Calculated properties

hexagonal sodium manganese telluride Na₆MnTe₄ (P6₃mc), non-spin-polarized by PBEsol → V/N 28.7 Å³ per atom; vs experiment: Na6MnTe4 (P63mc): volume 31.36 Å³/atom (diffraction)
monoclinic cesium aluminum gallium sulfide Cs₂AlGaS₄ (C2) by HSE06@PBE → calculated lowest direct band-gap energy E_dir 4.313 eV
orthorhombic IrCo₄Al₇ intermetallic (Pmmm), (001) in-plane biaxial strain of +0.5% by PBE → density of states N(E) averaged over approximately EF ± 0.4 eV 0.638 states/eV per atom, total energy per atom referenced to zero strain 0.789 meV atom⁻¹, ⟨σ∥⟩ (tension positive) 1.787 GPa
trigonal Ga₃P₂As (P3m1) by r2SCAN → calculated lowest direct band-gap energy E_dir 1.473 eV
hexagonal In₂SeS (P6̄m2), (0001) in-plane biaxial strain of +2% by rev-vdW-DF2 (remark: doubtful: the gap is so narrow that the bands may be crossed or inverted) → calculated lowest direct band-gap energy E_dir 0.037 eV
monoclinic AlB₃N₃P (Cm) by PBEsol → formation enthalpy -0.71 eV per atom
tetragonal lead tin sulfide PbSn₄S₅ (I4/mmm) by vdW-DF → lowest Γ-point phonon frequency excluding acoustic modes (imaginary reported as negative) -73.52 cm-1
rhombohedral titanium niobium tantalum carbide Ti₂NbTa₂C₅ (R3m), -1.5% biaxial strain parallel to (0001), zero out-of-plane strain by PBE → density of states N(E) averaged over approximately EF ± 0.2 eV 0.297 states/eV per atom, total energy per atom referenced to zero strain 11.17 meV atom⁻¹, ⟨σ∥⟩ (tension positive) -11.22 GPa
cubic PtIn₂ intermetallic (Fm3̄m) by MACE-MPA-0 (machine-learned potential) (remark: without LO-TO splitting) → top zone-centre optical mode 130 cm-1
monoclinic Ge₂Sn₃SiN₈ (Pm), (100) in-plane biaxial strain of +0.75% by r2SCAN → electron effective mass m* 0.21 mₑ
TiPbSe₂Te₂, atomically thin sheet by rVV10 → density of states N(E) averaged over approximately EF ± 0.2 eV 0.551 states/eV per atom
Ti6AlSiC4 (P-6m2), +3% biaxial strain in the (0001) plane by PBE → V/N 13.0 Å³ per atom
Al4As3Bi (P3m1) by PBE+D3 → formation enthalpy -0.29 eV per atom
Rb3NbO8 (I-42m), -0.5% biaxial strain in the (100) plane by revTPSS → electron effective mass m* 2.24 mₑ
rhombohedral Zr₃Ge₃N₈ (R3) by PBE → electron effective mass m* 0.36 mₑ
orthorhombic lutetium cobalt germanide Lu₂CoGe₄ (Cmcm) by PBE → V/N 18.8 Å³ per atom
monoclinic Cd₄SSeTe₂ (Pm), P = 1 GPa by PET-MAD-S 1.6 (machine-learned potential) → V/N 30.3 Å³ per atom
rhombohedral In₂Ga₂AsSb₃ (R3m) by revPBE (remark: doubtful) → density of states N(E) averaged over approximately EF ± 0.2 eV 0.021 states/eV per atom
orthorhombic BiIn₃PAs₃ (Amm2), lattice parameters set to TlIn₃PAs₃ values by PBE → mean nearest-neighbor separation 2.641 Å, average Bi-site bond length (4 nearest neighbors) 2.803 Å
hexagonal LaHg₂ intermetallic (P6/mmm) by SevenNet-0 (machine-learned potential) → V/N 27.1 Å³ per atom; vs experiment: volume 25.83 Å³/atom (diffraction)
rhombohedral Al₃Ni₂ intermetallic (R3̄m) by SevenNet-l3i5 (machine-learned potential) → V/N 13.6 Å³ per atom
rhombohedral NaLiTaNbO₆ (R3) by PBE → formation enthalpy -2.62 eV per atom
tetragonal scandium indium nitride ScInN₂ (P4/mmm), uniaxial [001] strain of +0.75% by PBEsol → average transverse strain -0.201 %
tetragonal barium titanium tin oxide Ba₂TiSnO₆ (P4/mmm), uniaxial [100] strain of +3% by rigid-ion Morse (force field) → total energy per atom referenced to zero strain 8.645 meV atom⁻¹, axial stress under uniaxial loading (tensile positive) 6.746 GPa
hexagonal GePbC₂ (P6̄m2) by rVV10 → formation enthalpy 1.59 eV per atom
hexagonal Co₄InTl intermetallic (P6̄m2), P = 4 GPa by PBE → net spin moment 0.68 μ_B/atom
trigonal chromium oxide Cr₃O (P3̄1c) by PBEsol → V/N 9.9 Å³ per atom
NbSn2 (Fddd) by PBEsol → maximum first-shell bond length around niobium 2.937 Å
tetragonal barium ruthenium tantalum oxide Ba₂RuTaO₆ (P4/mmm), (001) in-plane biaxial strain of +3.6% by SevenNet-0 (machine-learned potential) → total energy per atom referenced to zero strain 29.53 meV atom⁻¹, ⟨σ∥⟩ (tension positive) 9.163 GPa
trigonal tantalum niobium carbide TaNbC (P3m1), uniaxial [11̄00] strain of +1% by PBEsol → density of states N(E) averaged over approximately EF ± 0.2 eV 0.312 states/eV per atom, average band velocity magnitude at EF 3.161 10⁵ m/s, total energy per atom referenced to zero strain 1.453 meV atom⁻¹, axial stress under uniaxial loading (tensile positive) 3.545 GPa
trigonal GaB₃N₂P₂ (P3m1) by PBE+D3(BJ) → lattice parameter a 2.579 Å, c-axis lattice parameter 15.77 Å, mass per unit volume 3.511 g cm⁻³, mean nearest-neighbor separation 1.847 Å
monoclinic gallium aluminum phosphide Ga₂AlP₃ (Cm) by MACE-MPA-0 (machine-learned potential) → formation enthalpy -0.49 eV per atom